{"formula": "SrCdZnAs2", "sg": "P3m1", "case": "(11-20) surface, 8.6 Å film", "xc": "HSE06@PBE", "calculated band gap [eV]": 1.2}
{"formula": "anatase TiO2", "xc": "HSEsol", "calculated band gap [eV]": 3.5, "experimental value": "band gap 3.21 eV (anatase, powder, UV-vis diffuse reflectance)"}
{"formula": "SnSi2Ge3(100) surface", "sg": "I-4m2", "case": "H-passivated thin film, t = 4.0 Å", "xc": "HSE06@PBE", "calculated band gap [eV]": 2.1}
{"formula": "brezinaite (Cr3S4)", "sg": "C2/m", "case": "(001) surface, 5.4 Å film", "xc": "PBE", "calculated band gap [eV]": 0.0}
{"formula": "AgCl", "case": "(001) film, about 11 Å thick, with Au for the outermost Ag", "xc": "LDA", "calculated band gap [eV]": 0.0}
{"formula": "Ta2TiC3(10-10) surface", "sg": "P-3m1", "case": "10.8 Å thin film", "xc": "PBEsol", "calculated band gap [eV]": 0.0}
{"formula": "InGa3Sb4(11-20) surface", "sg": "R3m", "case": "11.2 Å thin film", "xc": "LDA", "calculated band gap [eV]": 0.4, "experimental value": "bulk Ga0.75In0.25Sb (alloy, F-43m): band gap 0.5 eV (polycrystal, 300 K, electrical and optical)"}
{"formula": "Zn3S2Se(010) surface", "sg": "Cc", "case": "17.2 Å thin film", "xc": "HSE06@PBE", "calculated band gap [eV]": 3.4}
{"formula": "WMoSSe3", "sg": "Cm", "case": "sheet, 2 layers", "xc": "optB88-vdW", "calculated band gap [eV]": 1.3}
{"formula": "r-BN", "case": "ultrathin sheet, number of layers: 2", "xc": "rVV10", "calculated band gap [eV]": 4.4, "experimental value": "BN (R3m): optical gap 6.15 eV (film, 1 layer, 4 K, deep-UV reflectance contrast)"}
{"formula": "Al2PAs(11-20) surface", "sg": "R3m", "case": "5.9 Å thin film", "xc": "PBE+D3", "calculated band gap [eV]": 0.3}
{"formula": "Ga3Al2AsSb4(100) surface", "sg": "Imm2", "case": "4.3 Å thin film", "xc": "LDA", "calculated band gap [eV]": 0.9}
{"formula": "PdNiAl3", "sg": "P3m1", "case": "(11-20) surface, 6.1 Å film", "xc": "PBE", "calculated band gap [eV]": 0.0}
{"formula": "KRbSeBr6", "sg": "I-4m2", "xc": "HSEsol", "calculated band gap [eV]": 2.6}
{"formula": "chalcopyrite CuGaSe2", "xc": "r2SCAN", "calculated band gap [eV]": 0.5, "experimental value": "band gap 1.7 eV (chalcopyrite, direct)"}
{"formula": "SnPb3O4", "sg": "I4mm", "xc": "HSE06@PBE", "calculated band gap [eV]": 1.5}